| compound | symmetry | case | functional | result | experiment |
|---|---|---|---|---|---|
| Ba4CaTe5 | R-3m | - | PBEsol | stiffness matrix element C13 25.67 GPa; stiffness matrix element C33 50.37 GPa; stiffness matrix element C44 27.46 GPa; ν (Hill average) 0.266; longitudinal sound speed in the polycrystalline material 3.362 km/s; shear sound speed (polycrystalline) 1.897 km/s | - |
| Au7Pt | Fm-3m | - | PET-OMAD-S (machine-learned potential) | lowest q = 0 optical phonon frequency ν_opt (minus sign if imaginary) 64.04 1/cm | - |
| NaLiSn2Br6 | R3 | - | MS0 | CBM effective mass 0.81 m0 | - |
| PbCdSn2Se4 | Pmmm | +2.25% shear strain between [100] and [010] | LAK | calculated energy band gap 0.00 eV | - |
| Y4Zr3TaAs4 | C2/m | - | PBEsol | heat of formation -1.03 eV atom⁻¹ | - |
| MgZn5Se6 | Cm | - | r2SCAN | calculated energy band gap 2.01 eV | - |
| AlBNP | Pmc21 | -1.5% biaxial strain in the (100) plane | r2SCAN | lowest q = 0 optical phonon frequency ν_opt (minus sign if imaginary) 169.8 1/cm; average lattice thermal conductivity at 300 K 68.25 W/mK; average lattice thermal conductivity of the isotopically pure crystal at 300 K 69.04 W/mK | - |
| KRhTe2 | P-3m1 | - | revM06 | calculated minimum vertical band gap 2.877 eV | - |
| VRh | Cmmm | - | r2SCAN+D3(BJ) | average volume per atom 13.2 Å3/atom | VRh (P4/mmm): volume = 13.58 Å³/atom (diffraction) |
| Z-phase TaCrN | P4/nmm | - | SCAN | heat of formation -0.87 eV atom⁻¹ | - |
| Ta4Rh3 | P6/mmm | - | HSE06 | calculated energy band gap 0.00 eV | - |
| Y10ZnIn | I4/mmm | - | HISS | average volume per atom 31.6 Å3/atom | - |